First-principles data

PBEsol run on AuGa2 (P4/mmm) finished: calculated energy band gap = 0.0 eV [measured: AuGa2 (CaF2 type, Fm-3m): band gap 0 eV (a metal, no gap)]
PBEsol run on NiAs-type PtSn, +1% [11-20] uniaxial strain finished: mean atomic volume = 20 Å^3/atom [measured: unstrained PtSn (P63/mmc): volume 19.78 Å³/atom (diffraction)]
HSEsol run on ZnIn6SnN8 (P3m1, #156), keeping the ZnIn6GeN8 lattice finished: calculated energy band gap = 0.5 eV
PBE run on Co (Fm-3m) finished: single-crystal elastic constant C44 = 144.1 GPa, max. atomic spin moment m_s = 1.739 μB [measured: C44 92 GPa (298 K); Co (cubic close-packed (fcc), nanocrystalline, Fm-3m): ordered moment 1.8 μB (film, 21.6 nm, for Co, 300 K, SQUID magnetometry)]
PBEsol run on Pt3Cd3Sn2 (Pm, #6), ε_biax = -3% in the (001) plane (remark: doubtful) finished: unit cell dimension c = 6.600 Å, maximum distance from Pt to its first-shell neighbors = 3.726 Å
PBE run on orthorhombic PtSi (Pnma, #62), ε_biax = +1% in the (100) plane finished: N(E) within ~0.2 eV of E_F = 0.226 states/eV per atom
PBEsol run on La2LuScO6 (Pm) finished: mean atomic volume = 16 Å^3/atom
MACE-MPA-0 (machine-learned potential) run on WO3 (P-42_1m, #113), +1% [110] uniaxial strain (remark: without LO-TO splitting) finished: highest Γ-point phonon frequency = 970 cm⁻¹
LDA run on HfSnS4, 2D sheet finished: ⟨d_NN⟩ = 2.519 Å, geometric thickness (center to center of the outermost atoms) = 2.907 Å, a-axis length = 3.579 Å, unit cell dimension b = 6.289 Å, mean distance d_avg of the 6 nearest atoms from the Hf site = 2.528 Å
PBE+D3(BJ) run on ReWS2Se2 (P-6m2, #187) finished: a-axis length = 3.156 Å, unit cell dimension c = 12.64 Å, crystallographic density D_x = 9.018 g/cm^3, ⟨d_NN⟩ = 2.473 Å
r2SCAN run on Mo6SbS8 (R-3, #148), ε_biax = +4.5% in the (0001) plane finished: N(E) within ~0.4 eV of E_F = 0.457 states/eV per atom, E_strained − E_unstrained = 26.75 meV per atom, mean in-plane stress σ_∥ (positive = tensile) = 4.539 GPa
revTPSS run on Sn3Si5Ge8 (Cm, #8), Cm ordering, 54% unlike pairs (remark: doubtful: it includes the strain energy of another functional's geometry) finished: energy measured from that of the Cm ordering with an unlike-pair fraction of 50% = -3.126 meV per atom
PBE run on orthorhombic MgSiN2 (Pna21), +0.8% biaxial strain in the (001) plane finished: conduction-band effective mass = 0.34 m₀
SevenNet-0 (machine-learned potential) run on alpha-WSi2 finished: minimum optical phonon frequency ω_min at the Γ point (imaginary modes negative) = 192.4 cm⁻¹
PET-OMat-S (machine-learned potential) run on Pb2SSe (R-3m, #166), at p = 3 GPa finished: mean atomic volume = 27 Å^3/atom
PBEsol run on MgCdIn4O8 (F-43m, #216), ε = -3% along [110], all other strain components zero finished: ⟨d_NN⟩ = 2.107 Å, smallest first-neighbour distance of oxygen = 2.029 Å, maximum distance from O to its first-shell neighbors = 2.199 Å
SevenNet-l3i5 (machine-learned potential) run on Ge2Sb2Se2Te3 (Cm, #8), ε_biax = -1.5% in the (100) plane finished: mean atomic volume = 29 Å^3/atom
PBEsol run on Ba2YInSe5 (Cmc21), +1% biaxial strain in the (001) plane finished: hole eff. mass (directional harmonic avg.) = 0.457 m₀, E_strained − E_unstrained = 1.049 meV per atom, mean in-plane stress σ_∥ (positive = tensile) = 0.605 GPa
MACE-MPA-0 (machine-learned potential) run on KNi2Hg9 (P6/mmm, #191) finished: incompressibility = 28 GPa
PBEsol run on BiSc2GaN4 (C2/m) finished: hole eff. mass (directional harmonic avg.) = 0.483 m₀
PBEsol run on YGa2 (P6/mmm, #191), ε = +3% along [0001], all other strain components zero (remark: doubtful: two programs disagree under PBEsol) finished: applied uniaxial stress (σ > 0 for tension) = 3.329 GPa
r2SCAN run on GeCSi6 (Cm, #8), ε_biax = -2.4% in the (100) plane finished: maximum distance from Si to its first-shell neighbors = 2.411 Å, perpendicular strain ε_⊥ along the (100) normal = 1.242 %
LDA run on ReBiO4 (Cmcm, #63), -1% [001] uniaxial strain finished: N(E) within ~0.4 eV of E_F = 0.232 states/eV per atom, E_strained − E_unstrained = 0.842 meV per atom, applied uniaxial stress (σ > 0 for tension) = -1.820 GPa
MACE-MPA-0 (machine-learned potential) run on Sr2TiNbO6 (Fm-3m, #225) finished: G_H = 89.26 GPa, isotropic Young's modulus in the Voigt–Reuss–Hill (VRH) scheme = 227.8 GPa, single-crystal elastic constant C11 = 313.6 GPa, single-crystal elastic constant C12 = 97.26 GPa, single-crystal elastic constant C44 = 78.49 GPa, ν (Hill average) = 0.276
PBEsol run on MoCo2 (Fd-3m), +0.75% uniaxial strain along [001] finished: magnetic moment per atom = 0.4 μB per atom
PBE run on AgIn2Sn (Cmmm, #65) (remark: doubtful) finished: mean Fermi velocity ⟨v_F⟩ = 9.430 10⁵ m/s
r2SCAN+SOC run on Y3Sc2InAs6 (P3m1, #156) finished: N(E) within ~0.4 eV of E_F = 0.136 states/eV per atom
MACE-MPA-0 (machine-learned potential) run on Hf4WSi5 (R-3m, #166) (remark: without LO-TO splitting) finished: highest Γ-point phonon frequency = 325 cm⁻¹
PBE run on WMn2Sn (Fm-3m, #225) finished: a-axis length = 6.093 Å, crystallographic density D_x = 12.11 g/cm^3, ⟨d_NN⟩ = 2.638 Å, smallest first-neighbour distance of manganese = 2.638 Å, maximum distance from Mn to its first-shell neighbors = 2.638 Å [measured: a = 6.317 Å (diffraction)]
PET-OMat-S (machine-learned potential) run on NiAg2Al3 (P4/mmm), +0.75% biaxial strain in the (001) plane finished: E_strained − E_unstrained = 0.471 meV per atom, mean in-plane stress σ_∥ (positive = tensile) = 0.651 GPa
GW (G₀W₀@PBE) run on Hf2ZrS6 (R-3), +2% biaxial strain in the (0001) plane finished: calculated minimum direct band gap = 2.519 eV
MACE-MPA-0 (machine-learned potential) run on Sr2Pb2As3Cl3 (Cm, #8) (remark: without LO-TO splitting) finished: highest Γ-point phonon frequency = 197 cm⁻¹